First-principles data

| compound | symmetry | system | functional | remark | result | experiment |
|---|---|---|---|---|---|---|
| cubic TaW | Fd-3m | B in an interstitial position (Bᵢ) | r2SCAN meta-GGA | sensitive to the k-mesh | binding energy of a single interstitial B atom -0.93 eV | - |
| chalcopyrite AgInS2 | I-42d | - | r2SCAN meta-GGA | - | computed band gap 0.82 eV | band gap 1.9 eV (chalcopyrite, 298 K, low-temperature form) |
| NbBO4 | I41/amd | - | r2SCAN meta-GGA | - | average volume per atom 8.9 Å³/atom | volume 8.81 Å³/atom (diffraction) |
| tetragonal As₄BaMn₄Rb | P4/mmm | compare: elements | DFT (PBEsol) | - | PBEsol equilibrium volume 21.33 Å³/atom; E_form at the PBEsol level -0.436 eV atom⁻¹; highest PBEsol on-site magnetic moment 2.85 μB | - |